AgCrS2 (R3m): theory against experiment

### Lattice constant a
| source | value | notes |
|---|---|---|
| PBEsol | 3.475 Å | calculated |
| PBE | 3.542 Å | calculated |
| r2SCAN | 3.528 Å | calculated |
| lab | 3.499 Å | trigonal layered R3m, ceramic, 300 K, powder XRD |

### Lattice constant c
| source | value | notes |
|---|---|---|
| r2SCAN | 20.36 Å | calculated |
| PBEsol | 19.99 Å | calculated |
| PBE | 20.35 Å | calculated |
| lab | 20.53 Å | rhombohedral |
| lab | 20.414 Å | 4 K, diffraction |
| lab | 20.549 Å | trigonal layered R3m, ceramic, 300 K, powder XRD |
| lab | 20.537 Å | rhombohedral, 300 K, hexagonal setting, neutron powder diffraction |

### Volume
| source | value | notes |
|---|---|---|
| PBE | 18.44 Å³/atom | calculated |
| PW91 | 18.63 Å³/atom | calculated |
| SevenNet-0 (machine-learned potential) | 18.54 Å³/atom | calculated |
| PET-OMat-S (machine-learned potential) | 18.5 Å³/atom | calculated |
| r2SCAN | 18.32 Å³/atom | calculated |
| PBE+U | 19.05 Å³/atom | calculated |
| SevenNet-l3i5 (machine-learned potential) | 18.47 Å³/atom | calculated |
| r²SCAN+rVV10 | 18.05 Å³/atom | calculated |
| MACE-MPA-0 (machine-learned potential) | 18.76 Å³/atom | calculated |
| PBEsol | 17.42 Å³/atom | calculated |
| lab | 17.93 Å³/atom | 4 K, diffraction |
| lab | 18.11 Å³/atom | diffraction |